Simulation summary

In3Au4Ag2 [C2/m] by r²SCAN -> Vzz at the Ag nucleus -2.78 ×10²¹ V/m², EFG asymmetry parameter η at the Ag site 0.60
VNb4MgO12 [P1] by HSE -> magnitude of the largest V magnetic moment within atomic spheres 2.08 μ_B
Nb2CoGe [P21/m] by r²SCAN -> 4p orbital population per Ge atom (occupied states) 3.0, occupied Ge 4p band centre relative to EF -3.65 eV
AlZnCu [P21/m] by r²SCAN -> unscreened Drude ħω_p 4.92 eV, minimum Drude plasma frequency over polarization directions 3.46 eV, energy of the lowest plasmon mode 14.44 eV, plasmonic FOM (−Re ε/Im ε) at 633 nm 0.20, solar absorptance αs (opaque) 28 %, light transmittance τv of a 10 nm layer 9 %
LiYSc4S8 [R3m] by r2SCAN shifted to the HSE06 gap -> long-wavelength refractive index 2.38, optical dielectric constant 5.67, real part of the complex refractive index at 589 nm 2.54, static electronic birefringence 0.013, optical birefringence at 589 nm 0.022, Abbe number Vd 11
V2OF7 [Cm] by r2SCAN+U+rVV10 shifted to the HSE06 gap -> principal refractive index at 589 nm (13° from a) 1.56, principal refractive index at 589 nm (axis inclined 56° to c) 1.69, refractive index along the b axis at 589 nm 1.70
V2GdK3O8 [P21/m] by r²SCAN -> VB effective density of states at 300 K 8e+20 per cm³, VB1–VB2 splitting in the spin channel of the VBM 0.00 eV, absolute VBM↑–VBM↓ separation 0.02 eV
C6H8MnN2O4S [Cmcm] by r2SCAN+rVV10 -> mean net atomic charge of N from Bader analysis -1.24 e, mean net atomic charge of H from Bader analysis 0.25 e, mean net atomic charge of Mn from Bader analysis 1.55 e, mean net atomic charge of C from Bader analysis 0.10 e, mean net atomic charge of O from Bader analysis -1.43 e, mean net atomic charge of S from Bader analysis 4.06 e
Ti8BaO16 [I-4] by r2SCAN+U -> elastic constant C16 -18.7 GPa
TiZnSn [Amm2] by r²SCAN -> 3d orbital population per Ti atom (occupied states) 3.2, occupied Ti 3d band centre relative to EF -1.64 eV, 3d orbital population per Zn atom (occupied states) 9.9, occupied Zn 3d band centre relative to EF -7.77 eV, 5s orbital population per Sn atom (occupied states) 1.5, occupied Sn 5s band centre relative to EF -8.20 eV
AlZr2As [Amm2] by r²SCAN -> average volume per atom 18.9 Å^3/atom
ordered Mg0.25Hg0.75Te [Pmn21] by r2SCAN+rVV10 -> Pugh's ductility index (B/G) 3.32, longitudinal sound velocity vL 2.91 km/s, S-wave velocity VS 1.35 km/s, Debye velocity 1.52 km/s, Debye characteristic temperature 139 K, minimum lattice thermal conductivity 0.30 W m⁻¹ K⁻¹
Sr2N2I [C2/c] by HSE -> computed Eg 0.90 eV
Fe2TiO4 (ferrous orthotitanate) [C2/c] by r2SCAN+U -> average volume per atom 11.2 Å^3/atom; vs measured: Fe2TiO4 (Fd-3m): volume 11.14 Å³/atom (diffraction)
NiCo2Hf3 [Cmmm] by r²SCAN -> net magnetic moment μ 0.09 μB/atom
Ga4Co2Y3 [C2/m] by r²SCAN -> Vzz at the Co nucleus 4.22 ×10²¹ V/m², EFG asymmetry parameter η at the Co site 0.72, modulus of the cobalt nuclear quadrupole coupling e²Qq/h 42.9 MHz, highest pure quadrupole resonance frequency of cobalt 8.69 MHz
MnSnI4 [C2/m] by r2SCAN+U+rVV10 shifted to the HSE06 gap -> refractive index n for 589 nm light polarised nearly normal to the b–c plane 2.52, refractive index along the b axis at 589 nm 2.65, principal refractive index at 589 nm (axis inclined 8° to c) 2.74
Ga2MoTi8 [Immm] by r²SCAN -> mean net atomic charge of Ti from Bader analysis 0.76 e, mean net atomic charge of Mo from Bader analysis -2.39 e, mean net atomic charge of Ga from Bader analysis -1.83 e
VNb3Ba4O12 [Im-3m] by r2SCAN+U -> absorption cross section per particle volume (C_abs/V) for a small sphere immersed in water, 400 to 700 nm 8.2 μm²/μm³, absorption cross section per particle volume (C_abs/V) for a small sphere immersed in water, 700 to 1350 nm 16 μm²/μm³
K3Y3NpSe8 [R-3m] by r2SCAN+rVV10 -> conduction-band effective mass parallel to the ab plane 2.8 mₑ
Pt2NdSi2 [P4/nmm] by r²SCAN -> ε′(633 nm) -1.6, ε2 at 633 nm 11
NpRbCs2Cl6 [P21/c] by r2SCAN+U -> enthalpy of formation -2.36 eV/atom
ErCeRb2Se4 [P2/m] by r2SCAN+rVV10 -> average volume per atom 31.2 Å^3/atom
K2PdI6O18 [R-3] by r²SCAN -> mean net atomic charge of K from Bader analysis 0.90 e, mean net atomic charge of Pd from Bader analysis 1.58 e, mean net atomic charge of I from Bader analysis 2.68 e, mean net atomic charge of O from Bader analysis -1.08 e